Simulation summary

ordered Mg₀.₅Cd₀.₅SnO₃ [R3], under uniaxial strain of +3% in the [0001] direction
functional: PET-OMAD-S+D3(BJ) (machine-learned potential)
atomic volume: 12 Å³ per atom

cubic CdSe [F4̄3m]
functional: Stillinger-Weber (force field)
atomic volume: 28 Å³ per atom
observed: CdSe (P63mc): volume = 28.05 Å³/atom (diffraction)

Ca5 O1 Se4 [I4/mmm]
functional: DFT-PBEsol
atomic volume: 23 Å³ per atom

B2 Ga1 N3 [P3m1]
functional: DFT-r2SCAN
atomic volume: 8 Å³ per atom

Li2 Pb5 [P4/mbm]
functional: AM05
atomic volume: 27 Å³ per atom

rock salt HfN, under uniaxial strain of -1% in the [001] direction
functional: RPBE
atomic volume: 12 Å³ per atom
observed: unstrained HfN (Fm-3m): volume = 11.53 Å³/atom (diffraction)

Cu2In2S3Se [C2], -0.5% biaxial strain in the (001) plane
functional: SevenNet-l3i5 (machine-learned potential)
atomic volume: 23 Å³ per atom

ordered Hf₀.₇₅Ti₀.₂₅N [Pm3̄m], under uniaxial strain of -1.2% in the [111] direction
functional: DFT-PBEsol
atomic volume: 11 Å³ per atom